First-principles data

formula & symmetry & system & experimental value & theory & result \\
\hline
beta-GaSe & - & Fe_Ga center, sublattice concentration 1/16 & - & r²SCAN+D3(BJ) & lattice constant a 3.761 Å; lattice constant c 16.04 Å; mean distance from the doped site to its 4 nearest neighbours 2.429 Å; change in volume per atom -0.111 % \\
A15 V3Al & - & - & a = 4.83 Å (X-ray powder diffraction) & r²SCAN & lattice constant a 4.786 Å \\
SnGe4S4Te & Cm & - & - & GGA-PBEsol & lattice constant a 6.746 Å; lattice constant b 3.895 Å; lattice constant c 16.52 Å \\
chalcopyrite AgGaSe2 & - & Na_Ga center, sublattice concentration 1/10 & - & r²SCAN & lattice constant a 5.981 Å; lattice constant c 11.27 Å; mean distance from the doped site to its 4 nearest neighbours 2.724 Å; change in volume per atom 1.277 % \\
TiNi2 & P63/mmc & - & - & r²SCAN & lattice constant a 4.700 Å; lattice constant c 7.668 Å \\
TiPdIn & P63/mmc & - & - & r²SCAN & lattice constant a 4.642 Å; lattice constant c 5.543 Å \\
Ba2AgZn3Sb4 & P-4m2 & - & - & GGA-PBEsol & lattice constant a 4.972 Å; lattice constant c 10.37 Å \\
Ta5Ti2C7 & R-3m & Si_C center (site 1 of 4), 14.3% Si substitution & - & r²SCAN & lattice constant a 3.113 Å; lattice constant c 58.45 Å; mean distance from the doped site to its 6 nearest neighbours 2.807 Å; change in volume per atom 7.591 % \\
Ti2SiGe3 & C222 & - & - & r²SCAN & lattice constant a 4.970 Å; lattice constant b 8.521 Å; lattice constant c 8.699 Å \\
NiAs-type TiSe & P63/mmc & Te_Se center, sublattice concentration 1/18 & - & r²SCAN & lattice constant a 3.449 Å; lattice constant c 6.761 Å; mean distance from the doped site to its 6 nearest neighbours 2.755 Å; change in volume per atom 1.506 % \\
Rb2AuCl & R-3m & - & - & HSE & lattice constant a 4.836 Å; lattice constant c 24.24 Å \\
Sr2Zn4GaSn3 & P-4m2 & - & - & r²SCAN & lattice constant a 4.513 Å; lattice constant c 11.39 Å \\